Cs2NaBiF6 (Fm-3m) by AM05 -> harmonic mean of the directional hole effective masses 5.400 m0
Pb2ZrTiO6 (Fm-3m) by DFT (r2SCAN) (remark: doubtful) -> electron band mass 0.78 m0
WCrP2Cl2 (P-6m2), at 1 GPa by rev-vdW-DF2 -> cell volume per atom 16.0 A^3/atom
Ta2Mo (Fmmm) by EAM (force field) -> G_H 81.37 GPa, Hill-averaged Young's modulus 216.9 GPa, isotropic Poisson ratio (VRH) 0.333, longitudinal wave speed c_L in a polycrystal 4.677 km/s, shear sound speed (polycrystalline) 2.341 km/s, θ_D from the mean sound velocity 303.7 K
VPtSSe3 (P3m1) by DFT-LDA -> electronic DOS in a window of about ±0.2 eV centered on the Fermi energy 0.476 states/eV per atom, near-E_F spin polarization 76.16 %, largest single-site spin moment (m_max) 1.241 μ_B
Mn3RhN (Pm-3m), at 3 GPa by PBE+rVV10L -> lowest optical phonon frequency at Γ (imaginary shown as negative) -122.2 cm^-1
TaCrN2 (P3m1), spins alternating (10-11) planes by DFT (PBEsol) -> electronic DOS in a window of about ±0.4 eV centered on the Fermi energy 0.638 states/eV per atom, total energy with respect to the ferromagnetically initialized calculation -17.24 meV per Cr atom
HfSnS4, two-dimensional structure by DFT (PBEsol) -> electron affinity (EA) 6.26 eV
SrAl2TiO6 (I-42m) by rigid-ion Morse (force field) (remark: doubtful: it relaxed to a cell whose proportions differ from the given one's by over 8%; without LO-TO splitting) -> highest optical phonon frequency at Γ 877 cm^-1
alpha-Si3N4 (P31c), +2.4% uniaxial strain along [0001] by PET-OMat-S+D3(BJ) (machine-learned potential) -> cell volume per atom 10.6 A^3/atom [experiment: unstrained Si3N4 (P31c): volume = 10.49 Å³/atom (diffraction)]
Ba3SnTi2O9 (P4/mmm), at 4 GPa by MACE-MPA-0 (machine-learned potential) -> cell volume per atom 13.3 A^3/atom
GeBi2Te4 (I-4m2) by AM05 -> formation enthalpy -0.06 eV atom⁻¹ [experiment: GeBi2Te4 (R-3m): formation enthalpy = -114 kJ/mol]
Bi2NbS3 (P-3m1), at 1 GPa by PET-MAD-S 1.6 (machine-learned potential) (remark: doubtful: it relaxed to a cell whose proportions differ from the given one's by over 8%) -> cell volume per atom 21.6 A^3/atom
GeF2 (Pnma) by rev-vdW-DF2 -> theoretical VBM–CBM gap 4.14 eV
Ca5Mg4Co2 (Pbam) by DFT (PBE) -> formation enthalpy 0.09 eV atom⁻¹
alpha-LiAlO2, +2.4% biaxial strain in the (0001) plane by hybrid DFT (HSE06) -> theoretical VBM–CBM gap 7.61 eV
ZnSiN2 (R3m), -1.6% biaxial strain in the (0001) plane by DFT (PBE) -> cell volume per atom 10.5 A^3/atom
Sr2ScTaO6 (Pmm2) by DFT-LDA (remark: doubtful) -> electron band mass 0.40 m0
MoPtNiAl3 (Amm2) by SCAN (remark: doubtful: it includes the strain energy of another functional's geometry) -> formation enthalpy -0.72 eV atom⁻¹
cubic CdTe, +1.6% uniaxial strain along [001], other dimensions held by DFT (PBE) -> E(ε) − E(0) 1.136 meV atom⁻¹, uniaxial stress σ (positive in tension) 0.739 GPa
cassiterite (SnO2), +0.75% uniaxial strain along [001] by DFT (PBE) -> E(ε) − E(0) 0.585 meV atom⁻¹, uniaxial stress σ (positive in tension) 2.060 GPa
Al2PAs (R3m), +4.5% biaxial strain in the (0001) plane by DFT (PBEsol) -> E(ε) − E(0) 43.17 meV atom⁻¹, direction-averaged in-plane stress σ_ip (positive for tension) 6.692 GPa
Sr2CoAl3O8 (P21) by DFT (r2SCAN) -> net magnetic moment μ 0.28 μB/atom
LaSi2TaO8 (I-4m2), at 5 GPa by DFT (r2SCAN) -> cell volume per atom 11.5 A^3/atom